When Cu_Pb in pyrite-type PbO2 (1 out of 8) is calculated with DFT-r2SCAN, the a-axis lattice constant is 5.294 angstrom, the ⟨d_NN⟩ (dopant site, 6-fold coordination) is 2.010 angstrom and the volumetric strain based on volume per atom is -3.988 %.
We ran DFT-r2SCAN on W_Si in beta-SiC (1 out of 27) and found that its a-axis lattice constant is 4.377 angstrom, its ⟨d_NN⟩ (dopant site, 4-fold coordination) is 2.021 angstrom and its volumetric strain based on volume per atom is 1.438 %.
When Mn2Ga (Fmmm) is calculated with DFT-r2SCAN, the a-axis lattice constant is 5.286 angstrom, the unit cell dimension b is 5.280 angstrom, the cell length c is 13.40 angstrom, the ρ is 6.379 g cm⁻³, the avg. NN distance r_NN is 2.592 angstrom and the average distance from Ga to its 9 nearest neighbors is 2.642 angstrom.
We ran DFT-HSE06 on a vanadium-on-phosphorus substitution in tetragonal CuPN2 (I-42d) (1 out of 10) and found that its a-axis lattice constant is 4.485 angstrom, its cell length c is 7.762 angstrom, its ⟨d_NN⟩ (dopant site, 4-fold coordination) is 1.803 angstrom and its volumetric strain based on volume per atom is 1.589 %.
We ran DFT-HSE06 on monoclinic SrYAgSe3 (C2/m) and found that its a-axis lattice constant is 18.12 angstrom, its unit cell dimension b is 4.127 angstrom and its cell length c is 8.661 angstrom.
We ran DFT-r2SCAN on monoclinic RbTlO (C2/m) and found that its a-axis lattice constant is 13.60 angstrom, its unit cell dimension b is 3.686 angstrom and its cell length c is 6.427 angstrom. Experimentally, RbTlO (C2/m) has a = 13.42, b = 3.676, c = 6.366 Å (on the paper's own axes).
When a vanadium-on-manganese substitution in tetragonal Mn2CoNi9 (P4/mmm) (1 out of 8) is calculated with DFT-r2SCAN (remark: doubtful), the a-axis lattice constant is 3.521 angstrom, the cell length c is 10.63 angstrom, the ⟨d_NN⟩ (dopant site, 12-fold coordination) is 2.484 angstrom and the volumetric strain based on volume per atom is -0.050 %.
When tetragonal TaNbSn (I4mm) is calculated with DFT-r2SCAN, the a-axis lattice constant is 3.546 angstrom and the cell length c is 9.091 angstrom.
We ran DFT-r2SCAN on B20 PtAl (P2_13) and found that its a-axis lattice constant is 4.879 angstrom. Measurements on it find a = 4.864 Å (cubic chiral B20 (FeSi type), 300 K, powder XRD).
When Bi_Ca in tetragonal CaWO4 (I4_1/a) (12.5% Bi-doped) is calculated with DFT-r2SCAN, the a-axis lattice constant is 5.254 angstrom, the cell length c is 11.36 angstrom, the ⟨d_NN⟩ (dopant site, 8-fold coordination) is 2.451 angstrom and the volumetric strain based on volume per atom is 0.575 %.
When Ga substituting for Co in Co2ZrSi2 (I4/mmm) (1 in 10) is calculated with DFT-r2SCAN, the a-axis lattice constant is 3.727 angstrom, the cell length c is 9.720 angstrom, the ⟨d_NN⟩ (dopant site, 4-fold coordination) is 2.376 angstrom and the volumetric strain based on volume per atom is 1.668 %.
We ran DFT-r2SCAN on triclinic La4Pd2Ag5 (P-1) and found that its a-axis lattice constant is 3.977 angstrom, its unit cell dimension b is 7.502 angstrom and its cell length c is 9.238 angstrom.
When Mn substituting for V in alpha-V2O5 (Pmmn) (25% Mn) is calculated with DFT-r2SCAN, the a-axis lattice constant is 3.602 angstrom, the unit cell dimension b is 11.18 angstrom, the ⟨d_NN⟩ (dopant site, 5-fold coordination) is 1.783 angstrom and the volumetric strain based on volume per atom is 0.406 %.
When trigonal Sn2Pt3S2Se8 (P3m1) is calculated with r²SCAN+D3(BJ), the a-axis lattice constant is 3.730 angstrom and the cell length c is 27.89 angstrom.
We ran DFT-r2SCAN on Zn substituting for Ni in RhPdNiAl (F-43m) (1 in 8) and found that its a-axis lattice constant is 5.954 angstrom, its ⟨d_NN⟩ (dopant site, 8-fold coordination) is 2.575 angstrom and its volumetric strain based on volume per atom is 0.644 %.
When orthorhombic ordered Cs0.5Rb0.5S (Imm2) is calculated with DFT-r2SCAN, the a-axis lattice constant is 5.092 angstrom, the unit cell dimension b is 7.242 angstrom and the cell length c is 8.791 angstrom.